{"compound": "RuSeS", "space_group": "P213", "method": "HSE06", "calculated smallest direct gap [eV]": 1.71, "calculated band gap with SOC [eV]": 1.39}
{"compound": "NbFeSb", "space_group": "F4̄3m", "method": "HSE06", "calculated smallest direct gap [eV]": 2.13, "calculated band gap with SOC [eV]": 1.25, "experiment": "band gap = 0.41 eV (room-temperature FTIR reflectance)"}